SrTcO3 (Pnma, #62) / r2SCAN meta-GGA / mean atomic volume: 12.4 Å3/atom
SbO(PO4) (C2/c) / r2SCAN meta-GGA / mean atomic volume: 12.5 Å3/atom [measured: volume 12.35 Å³/atom (diffraction)]
MgBe2Se3 (Cc, #9) / r2SCAN+rVV10 / mean atomic volume: 19.8 Å3/atom
V2WO6 (P42/mnm) / r2SCAN+rVV10 / mean atomic volume: 10.4 Å3/atom [measured: volume 10.54 Å³/atom (diffraction)]
Mn3GeN (I4/mcm, #140) / r2SCAN meta-GGA / mean atomic volume: 12.5 Å3/atom
BaSrFe4O7 (Cc, #9) / r2SCAN+U / mean atomic volume: 14.7 Å3/atom
HfTi2N2 (R-3m, #166) / r2SCAN meta-GGA / mean atomic volume: 12.1 Å3/atom
Nb4O5 (P42/nmc, #137) / r2SCAN meta-GGA / mean atomic volume: 11.9 Å3/atom [measured: volume 11.83 Å³/atom (diffraction)]
manganese orthosilicate (Mn2SiO4) (Pnma, #62) / r2SCAN+U / mean atomic volume: 11.6 Å3/atom [measured: volume 11.62 Å³/atom (diffraction)]
antimony arsenide (SbAs) (R3m, #160) / r2SCAN meta-GGA / mean atomic volume: 26.7 Å3/atom [measured: SbAs (R-3m): volume 25.35 Å³/atom (diffraction)]
Fe2CuGe2 (Pmma) / r2SCAN meta-GGA / mean atomic volume: 13.5 Å3/atom [measured: volume 13.39 Å³/atom (diffraction)]
Th2Ni2Pd (P4/mbm, #127) / r2SCAN meta-GGA / mean atomic volume: 19.8 Å3/atom